HSE06+D3(BJ) gives cubic Se (space group Pm-3m, no. 221) a calculated band gap Eg of 0.00 eV. As measured, Se (hexagonal, P3121) has a band gap of 1.74 eV (300 K, direct). DFT (PBEsol) gives cubic SnO₂ (space group Fd-3m, no. 227) a calculated band gap Eg of 1.83 eV. In experiments on SnO2 (P42/mnm), the band gap is 3.6 eV (300 K, optical). HSE06@PBE predicts that wurtzite AlN ((0001) in-plane biaxial strain of -1%) has a calculated band gap Eg of 5.61 eV. When unstrained AlN (wurtzite, P63mc) is measured, the band gap is 6.2 eV (298 K). DFT (PBE) predicts that tetragonal In₂ZnSiO₆ (space group I4/m, no. 87) has a calculated band gap Eg of 0.88 eV. HSE06@PBE gives Zn4SnSiO8 (space group I-4) (-1.5% biaxial strain in the (110) plane) a calculated band gap Eg of 3.63 eV. PBE0 gives monoclinic TiSi₂O₆ (space group C2, no. 5) (-3.6% strain applied along the [010] axis) a calculated band gap Eg of 6.67 eV. HSE06@PBE predicts that SnCdO2 (space group Cm) (Cm order with 100% unlike pairs) has a calculated band gap Eg of 1.62 eV. DFT (PBE) predicts that rock-salt AgF (space group Fm-3m, no. 225) ((110) in-plane biaxial strain of -0.5%) has a calculated band gap Eg of 0.00 eV. In the lab, unstrained AgF (Fm-3m) shows a band gap of 2.8 eV (4.8 K). GW (G0W0@PBE) gives hexagonal delafossite CuScO₂ (at p = 3 GPa) a calculated band gap Eg of 3.49 eV. When CuScO2 (3-layer polytype, R-3m) at ambient pressure is measured, the optical gap is 3.88 eV (powder, UV-vis absorption spectra). DFT (PBE) predicts that orthorhombic W₂CrCN₂ (space group Amm2, no. 38) (-1% strain applied along the [100] axis) has a calculated band gap Eg of 0.00 eV. MS2 gives a two-dimensional crystal of TiBr₃ (strained +0.75% along both in-plane axes) (remark: doubtful: the cells may be in different spin or electronic states, so their differences needn't come from the stated change) a calculated band gap Eg of 0.82 eV. DFT (PBEsol) gives hexagonal ordered W₀.₅Mo₀.₅O₂ (space group P-6m2, no. 187) (+1% uniaxial deformation along [1-100], cell otherwise fixed) a calculated band gap Eg of 0.33 eV.